First-principles data

formula & symmetry & system & experiment & theory & result \\
\hline
KPt2B2 & I4/mmm & - & - & DFT (PBEsol) & ΔEf -0.03 eV per atom \\
tetragonal Pd2SBr2 & I41/amd & - & - & r2SCAN+rVV10 & magnetization M 0.00 Bohr magnetons per atom \\
hexagonal ZnCuSr2Si2 & P-6m2 & - & - & DFT (PBEsol) & ΔEf -0.41 eV per atom \\
WMoSe2S2 & P-6m2 & start: r²SCAN & WMoSe2S2 (alloy, P63/mmc): optical gap 1.74 eV (nanostructure, UV-Vis absorbance) & G0W0 from r2SCAN & minimum direct G0W0 band gap (r2SCAN starting point) 1.26 eV; r2SCAN-based G0W0 direct–fundamental gap difference 0.24 eV \\
tetragonal LiTmO2 (lithium thulium oxide) & I41/amd & - & - & r2SCAN meta-GGA & ΔEf -3.27 eV per atom \\
YC2 & Pa-3 & - & YC2 (I4/mmm): volume 13.95 Å³/atom (diffraction) & r2SCAN meta-GGA & volume per atom 14.9 Å³/atom \\
CoAsS & Pmn21 & temperature: 300 & - & Boltzmann equation in PET-OMat, on a structure that the potential relaxed and DFT didn't & direction-averaged lattice thermal conductivity at 300 K from the phonon BTE with a machine-learning interatomic potential 26.16 W/(m·K); lattice thermal conductivity (LTC) along the highest-LTC direction, MLFF-based BTE, 300 K 27.61 W/(m·K); min. principal κL (300 K, BTE, MLIP) 24.94 W/(m·K); lattice thermal conductivity anisotropy ratio κ_max/κ_min at 300 K (BTE, machine-learned potential) 1.11; direction-averaged LTC in the isotopically pure limit at 300 K (MLP-based phonon BTE) 26.27 W/(m·K); mean relative phonon linewidth at 300 K (BTE, machine-learning potential) 0.3 % \\
tetragonal RuLi2Si & P4/nmm & - & - & r2SCAN meta-GGA & signed spin polarisation of the current (majority +, minority −) 0.0 % \\
tetragonal MoMg3N4 & I-42m & - & - & r2SCAN meta-GGA & volume per atom 12.8 Å³/atom \\
tetragonal FeBaO2F & P4/mmm & - & - & r2SCAN meta-GGA & calculated Eg 1.05 eV \\
orthorhombic NiThGeSi & Cmcm & wavelength: 633, thickness: 10 & - & DFT (PBEsol) & plasma energy (minimum over polarisation directions) 2.83 eV; reflectance R at λ = 633 nm 55 %; LSPR quality factor −ε′/ε″ (λ = 633 nm) 0.02; L* 78; a* value 0.00; CIELAB yellow-blue coordinate b* 5 \\
NaLiY2O4 & C2 & - & - & DFT (PBEsol) & highest longitudinal piezoelectric stress constant 2.48 C/m²; dh 7.9 pC/N; maximum thickness-mode coupling k_t² for longitudinal bulk acoustic waves 11.0 %; minimum principal converse piezoelectric coefficient d with the field along the polar axis -2.7 pC/N; largest squared coupling factor of the thickness-shear mode 31.1 %; maximum e31,f 3.03 C/m² \\
Sr4I5F3 & P-62m & - & - & r2SCAN, of the electrons alone, at long wavelengths & optical refractive index 1.895; birefringence Δn 0.028 \\
high-pressure orthorhombic iron tetraphosphide & - & - & - & r2SCAN, of the electrons alone & optical refractive index 4.157; birefringence Δn 0.207 \\
monoclinic Cr2Li9F15 & Cm & - & - & r2SCAN+U & ΔEf -3.13 eV per atom \\
CsTiOF3 & P31m & - & - & r2SCAN+rVV10 & magnetization M 0.00 Bohr magnetons per atom \\
orthorhombic ordered Ba0.5Ca0.5Ga2O4 & Imm2 & - & - & r2SCAN meta-GGA & magnetization M 0.00 Bohr magnetons per atom \\
SbTe & P-3m1 & - & - & r2SCAN+rVV10 & theoretical density 6.39 g/cc; ΔE vs. competing phases 2 meV/atom; cohesive energy of the solid 2.76 eV per atom; density of states at the Fermi energy 0.02 per eV per atom \\
cubic ordered LiMg0.5Cd0.5 & Fm-3m & - & - & phonons alone in PBEsol, at 300 K & electron mean free path at 300 K 12.5 nm \\
orthorhombic NiTh2As2Po4 & Amm2 & - & - & r2SCAN+rVV10, for the best-conducting or the mean polarisation & lowest plasmon energy ħω_p (highest-conductivity or averaged polarization) 15.46 eV \\
MgNa2Si5O12 pyroxene & - & - & - & r2SCAN meta-GGA & largest principal value of the r2SCAN BTE lattice thermal conductivity tensor at 300 K 7.52 W/(m·K); Λ at κ_cum/κL = 0.5 (r2SCAN phonon BTE, 300 K) 30.0 nm; isotropic average of the lattice thermal conductivity tensor at 300 K without isotopic disorder (phonon Boltzmann equation, r2SCAN meta-GGA) 5.64 W/(m·K); four-phonon scattering rate of heat-carrying phonons normalized to their total rate at 300 K (Boltzmann equation, r2SCAN functional) 7 % \\
orthorhombic Cu2KS2 & Pnnm & - & - & rev-vdW-DF2 & ΔEf -0.56 eV per atom \\
tetragonal CuSr2LiH6 & I4/mmm & - & - & r2SCAN meta-GGA & highest zone-centre vibrational wavenumber excluding the longitudinal-optical (LO) shift 1230 cm^-1 \\
orthorhombic Ag5PSe4Cl2 & Amm2 & - & - & r2SCAN+rVV10 & theoretical density 5.76 g/cc; ΔE vs. competing phases -6 meV/atom; cohesive energy of the solid 3.07 eV per atom \\
monoclinic LiGaBr4 (lithium tetrabromogallate) & P21/c & - & - & r2SCAN+rVV10 & theoretical density 3.93 g/cc; ΔE vs. competing phases -36 meV/atom; cohesive energy of the solid 2.99 eV per atom \\
trigonal Ag2PdMg2Ca & P-3m1 & - & - & r2SCAN meta-GGA & electron-phonon resistivity at 300 K 14.0 μΩ·cm \\
ScNbN2 & P63/mmc & - & - & r2SCAN meta-GGA & theoretical density 6.38 g/cc; ΔE vs. competing phases -116 meV/atom; cohesive energy of the solid 6.88 eV per atom \\
BaLa2MgO5 & I4/mcm & - & - & HSE06 hybrid DFT & calculated minimum direct energy gap 5.00 eV \\
tetragonal Ir5Fe & P4/mmm & - & - & r2SCAN, from the Fermi surface & average plasma frequency ωp 5.97 eV \\
orthorhombic WTa2Bi2K2O12 & Aea2 & - & - & r2SCAN meta-GGA & volume per atom 13.5 Å³/atom \\
Cs2HF & P4/mmm & - & - & r2SCAN+rVV10 & theoretical density 4.82 g/cc; ΔE vs. competing phases 31 meV/atom; cohesive energy of the solid 2.77 eV per atom \\
defect chalcopyrite zinc indium telluride & - & - & - & DFT (PBEsol) & ΔEf -0.32 eV per atom \\